HSE predicts that MgCd3Te4 [R3m] has a calculated smallest valence-to-conduction band separation at the same k-point of 1.79 eV.
r²SCAN predicts that Cu2KCsTeS(0 0 1) surface [Pmmn] has a valence band maximum below the vacuum level of 3.73 eV.
r²SCAN predicts that the (210) surface of Hf2Sb [Pnnm] has a specific surface energy of 1.63 J/m².
HSE predicts that SnTiO4 [Cmmm] has a calculated smallest valence-to-conduction band separation at the same k-point of 3.47 eV, a calculated Eg (with SOC) of 3.47 eV, a ρ_calc of 5.72 g cm⁻³ and a decomposition energy (negative if stable) of 34 meV/atom.
r²SCAN+rVV10, against HSE06's band edges gives a sodium dopant on a cadmium site in Cd3Cs2TeS3 [Pna21] an acceptor transition level of the dopant relative to the valence-band maximum of 0.82 eV and a deepest defect transition level, from the nearer of the VBM and CBM of 0.82 eV.
r²SCAN+rVV10 gives GaZn2Li4SbS8 [P1] a ρ_calc of 3.06 g cm⁻³, a decomposition energy (negative if stable) of 34 meV/atom and a cohesive energy Ec of 3.51 eV per atom.
r²SCAN+D4 gives PtBiTe [P3m1] a formation energy of -0.36 eV per atom.
r²SCAN+U+rVV10 predicts that WLuO4 [P2/c] has a cell volume per atom of 11.7 Å³/atom.
r²SCAN gives Mo3S8 [P3m1] a high-frequency dielectric constant ε∞ (r2SCAN) of 7.94.
r²SCAN gives Os5Ta2GeB2 [P4/mbm] an elastic shear modulus of 169 GPa and a Young's modulus of elasticity of 433 GPa.
r²SCAN predicts that InPO4 [P3121] has a net magnetic moment μ of 0.00 Bohr magnetons per atom.
GGA-PBEsol gives the (0001) surface of Cs3Sc8Th3Se16 [R-3m] a specific surface energy of 0.28 J/m².
In the lab, MgGeP2 (sphalerite, F-43m) shows a band gap of 2.0 eV. HSE06+D3 predicts that chalcopyrite MgGeP2 has a calculated bandgap of 2.00 eV.
r²SCAN gives FeWB2 [Pmc21] a cell volume per atom of 9.3 Å³/atom.
r²SCAN gives fcc Ce(3 1 1) surface a specific surface energy of 1.22 J/m².
r²SCAN predicts that AlAgF6 [R-3] has a maximum on-site magnetic moment of 1.01 μB, a μ_0M_s of 0.25 T and an energy change from FM to the most stable non-FM ordering of 6 meV per magnetic atom.
HSE predicts that BaSrLaAlO5 [Fmmm] has a calculated bandgap of 4.93 eV.
r²SCAN gives La2Pb4O7 [C2/m] an incompressibility of 28 GPa.
r²SCAN gives ZnIr4(2 3 1) surface [I4/m] a specific surface energy of 2.43 J/m².
r²SCAN predicts that In2Mn [P4/mmm] has a maximum on-site magnetic moment of 3.72 μB, a μ_0M_s of 0.00 T, a modulus of the electron spin polarization P(EF) of 0.00 % and an energy change from FM to the most stable non-FM ordering of -68.3 meV per magnetic atom.
RPBE predicts that SnZn2SiAs4(0 0 1) surface [I-42m] (remark: relaxed again to a volume 11% larger than its try's) has an adsorption energy of atomic hydrogen at the GGA-RPBE level of 1.08 eV.
r²SCAN+rVV10 gives Li2SbAsO6 [R3] a formation energy of -1.81 eV per atom.
r²SCAN gives CsNb16V9Cr12Si6Bi2 [P-6m2] a formation energy of -0.20 eV per atom.
r²SCAN predicts that IrInZnMgTeO8(1 0 0) surface [P21] has a valence band maximum below the vacuum level of 5.45 eV.
r²SCAN+D4 predicts that Li3Cu(C6H4O3N)4·4H2O [P1] has a formation energy of -0.52 eV per atom.
r²SCAN+rVV10 predicts that Ta2TlNaO7(0 1 0) surface [Imma] (remark: a learned potential puts a cut that couldn't be used 0.23 J/m² lower) has a semi-local DFT ionization potential (IP) of 7.13 eV and an electron affinity χ from a semilocal functional of 5.59 eV.
r²SCAN gives Nb4Sr13O23 [C2] a formation energy of -3.10 eV per atom.
In experiments on AlCuTe2 (I-42d), the band gap is 2.06 eV (chalcopyrite, 300 K). HSE06 with spin-orbit coupling predicts that chalcopyrite AlCuTe2 has a calculated bandgap of 2.04 eV.
r²SCAN predicts that IrSc6O12(0001) surface [R-3] has a specific surface energy of 0.92 J/m².
HSE predicts that AlLa2P3 [Pnma] has a calculated bandgap of 0.22 eV.
r²SCAN predicts that AlCo5Y12 [Immm] has an incompressibility of 55 GPa.
Experimentally, InNaS2 (R-3m) has a volume of 20.76 Å³/atom (diffraction). r²SCAN predicts that InNaS2 [R-3m] has a cell volume per atom of 21.0 Å³/atom.